{"formula": "B1 magnesium oxide", "xc": "r2SCAN+D4", "K_0 [GPa]": 169, "measured": "bulk modulus = 164 GPa"}
{"formula": "BaZnF4", "sg": "Cmc21", "xc": "revPBE", "K_0 [GPa]": 50}